Crystal, Symmetry, Case, experiment, Functional, Remark, Result
CCa2Os2Si2, "C2/m, No. 12", -, -, PET-OMat-S (machine-learned potential), -, elastic Debye temperature θD 366.0 K
Sn5Se3Te2, C2/m, -, -, PET-OMAD-S (machine-learned potential), -, volume 28.1 Å³/atom
ThCr2Si2-type As2Rh2Sr, -, -, "a = 4.112, c = 11.431 Å (single crystal, single-crystal X-ray diffraction)", DFT-r2SCAN, -, crystal density 7.381 g/cm3; mean NN distance 2.621 Å; lattice parameter along the a axis 4.041 Å; lattice constant c 12.21 Å; average distance from the Rh site to its 4 nearest neighbors 2.450 Å
Hf3Sn, "Pm-3n, No. 223", -, -, DFT-PBEsol, -, D(E) averaged from about 0.4 eV below to about 0.4 eV above EF 1.101 states/eV per atom
ordered Hg0.4Zn0.6Se0.8Te0.2, "R3m, No. 160", (0001)-plane biaxial strain: -1%, -, Stillinger-Weber (force field), -, strain energy per atom 2.050 meV atom⁻¹; mean biaxial stress (tension positive) -1.280 GPa
ordered Ti2Mo0.5W0.5Al3, "C2/m, No. 12", -, -, DFT-PBEsol, -, D(E) averaged from about 0.4 eV below to about 0.4 eV above EF 0.610 states/eV per atom
AlMnRuW, "F-43m, No. 216", -, -, DFT-r2SCAN, -, volume 13.3 Å³/atom
KLaRbTe4Y, "P2/m, No. 10", "(001) plane strained biaxially by +1.6%, remaining dimensions unchanged", -, DFT-HSE06, -, computed minimum direct energy gap 2.252 eV; strain energy per atom 4.100 meV atom⁻¹; mean biaxial stress (tension positive) 1.030 GPa
ordered Cs0.75Rb0.25MgBi, "I4mm, No. 107", -, -, DFT-HSE06, -, crystal density 5.127 g/cm3; mean NN distance 3.288 Å; lattice parameter along the a axis 7.098 Å; lattice constant c 18.23 Å; mean separation ⟨d⟩ between cesium and its 13 closest neighbors 4.154 Å; mean separation ⟨d⟩ between rubidium and its 13 closest neighbors 4.124 Å
PbSi2CGe2, P3m1, -, -, mBEEF, -, heat of formation 0.37 eV/atom
ordered Mg3In0.5Al0.5, "P4/mmm, No. 123", -, -, DFT-r2SCAN, -, phonon resistivity ρph perpendicular to c at T = 300 K 6.184 μΩ cm; phonon contribution to the c-axis resistivity at 300 K 6.571 μΩ cm; electron-phonon coupling strength λ 0.361; electron mean free path (EMFP) at 300 K 16.11 nm
BeCa2O3, "Imm2, No. 44", -, -, WC, doubtful, hole conductivity effective mass (directional harmonic mean) 5.127 m_0
AlCa3O, "Pm-3m, No. 221", -, -, DFT-PBEsol, -, incompressibility 55 GPa
IrRh7, "Fm-3m, No. 225", -, -, DFT-HSE06, doubtful: it includes the strain energy of another functional's geometry, heat of formation 0.00 eV/atom
ordered Ga0.8In0.2, "C2/m, No. 12", -, -, DFT-PBEsol, -, computed VBM–CBM gap 0.00 eV
Ga2STe2, "I4_1md, No. 109", -, -, MS-PBEl, -, hole conductivity effective mass (directional harmonic mean) 0.289 m_0
ordered In0.4Al0.6As, "I-4m2, No. 119", at 4 GPa, -, DFT (LDA), -, volume 23.0 Å³/atom
Pt2S3Se3Ti, "Cm, No. 8", (001)-plane biaxial strain: -2.25%, -, r2SCAN+D3(BJ), -, strain energy per atom 11.38 meV atom⁻¹; mean biaxial stress (tension positive) -4.046 GPa
ordered Hg0.5Cd0.5S0.5Te0.5, "P3m1, No. 156", -, -, PET-OMAD-S (machine-learned potential), -, shear modulus (VRH average) 6.89 GPa; Young's modulus E in the Hill approximation 19.71 GPa; elastic tensor component C11 63.43 GPa; elastic tensor component C12 40.77 GPa; elastic tensor component C13 35.90 GPa; elastic tensor component C33 75.63 GPa
CuRh2Zn, I-4m2, on the lattice of IrRh2Zn, -, DFT-HSE06, -, net spin moment 0.32 μ_B/atom
AuBiKRb, "Ama2, No. 40", -, -, r2SCAN+D3(BJ)-ATM, without LO-TO splitting, highest Γ-point phonon frequency 152 cm^-1
Hf2Mo, Cmcm, -, -, DFT-PBEsol, -, elastic Debye temperature θD 237.7 K
CuHfTi, "I4mm, No. 107", under uniaxial strain of +1.5% in the [100] direction, -, PET-OMat-S (machine-learned potential), -, volume 17.2 Å³/atom
ordered Ba0.5Sr0.5AlGaO4, "P-3, No. 147", -, -, DFT (LDA), doubtful: the cell and its end members may not have kept one structure, "energy of mixing ΔE_mix (reference states: BaSrAl4O8 and BaSrGa4O8, both in space group P-31m) 0.265 meV atom⁻¹"